Simulation summary

Compound, Symmetry, System, Theory, Remark, Result, lab value
Cd2Hg2Se3Te, "P3m1, trigonal", -, r2SCAN+rVV10, -, formation energy from the elements -0.41 eV per atom, -
Zr4ZnC2Sb, P-6m2, on the lattice of Zr4SnC2Sb, HSE06 hybrid DFT, -, calculated energy gap 0.00 eV, -
PtS, P42/mmc, -0.5% uniaxial strain along [100], DFT (PBEsol), -, V/N 18.2 Å³ per atom, unstrained PtS (P42/mmc): volume 18.36 Å³/atom (diffraction)
MoWO4Cl4, Pm, -, r2SCAN+rVV10, doubtful, direction-averaged hole mass mh (harmonic mean) 1.857 m₀, -
PbSiGe6, "I-4, tetragonal", -, DFT-LDA, -, DOS within ~0.2 eV of EF 0.012 states/eV per atom, -
zinc-blende BeSe, "F-43m, cubic", -, DFT (PBEsol), without LO-TO splitting, highest Γ-point phonon frequency 512 1/cm, "BeSe (F-43m): highest zone-centre phonon 501 cm⁻¹ (film, Raman scattering)"
CrSiTe3, R-3, "+2.4% uniaxial strain along [1-100], other dimensions held", rVV10, -, softest optical mode frequency at q = 0 (negative if unstable) 73.66 1/cm, -
MgZnSe2, "I-42d, tetragonal", -, DFT (PBEsol), -, directionally averaged long-wavelength refractive index 2.421, -
Ga2AlP2As, "P-3m1, trigonal", at a pressure of 1.5 GPa, r2SCAN meta-GGA, without LO-TO splitting, highest Γ-point phonon frequency 290 1/cm, -
LaMgAuAg, R3m, -, DFT (PBEsol), -, B0 68 GPa, -
Ga3AlN3As, "Cm, monoclinic", -, HSE06 hybrid DFT, -, formation energy from the elements -0.45 eV per atom, -
Be4SO3, "Amm2, orthorhombic", -, TASK, -, calculated minimum vertical band gap 4.644 eV, -